r²SCAN+D3(BJ) run on BeO (P42/mnm), +1.5% biaxial strain in the (110) plane finished: theoretical band-gap energy = 7.91 eV [experimental value: unstrained BeO (wurtzite, P63mc): band gap = 10.59 eV]
r2SCAN run on Ga2S3 (I4_1md, tetragonal) finished: mean atomic volume = 24.4 Å³ per atom [experimental value: Ga2S3 (Cc): volume = 21.34 Å³/atom (294 K, diffraction)]
LDA run on NiAs-type AlAs finished: mean atomic volume = 17.6 Å³ per atom [experimental value: AlAs (F-43m): volume = 22.67 Å³/atom (diffraction)]
SevenNet-0 (machine-learned potential) run on ReFe2In (Fm-3m, cubic) finished: elastic constant C11 = 150.2 GPa, elastic constant C12 = 138.5 GPa, elastic constant C44 = -848.7 GPa
PBEsol run on AgSn2Sb (R-3m, rhombohedral) finished: directionally averaged resistivity–mean free path product = 10.82 10⁻¹⁶ Ω m², resistivity–mean free path product in the basal plane = 11.65 10⁻¹⁶ Ω m², (ρλ)_c = 9.475 10⁻¹⁶ Ω m², ν_VRH = 0.371, longitudinal sound speed in the polycrystalline material = 3.346 km s⁻¹, transverse sound velocity v_t of the polycrystalline aggregate = 1.515 km s⁻¹
r²SCAN+D4 run on Mg2CdZn2S5 (I-4m2) finished: reciprocal of the direction-averaged inverse hole effective mass = 0.587 m0
PBEsol+D3 run on K2NiF4-type Ca2SiO4 finished: mean atomic volume = 10.4 Å³ per atom [experimental value: Ca2SiO4 (P21/c): volume = 12.32 Å³/atom (diffraction)]
GAM run on AlNiP (P-6m2), on the lattice of MgNiP finished: magnetization M = 0.00 μB/atom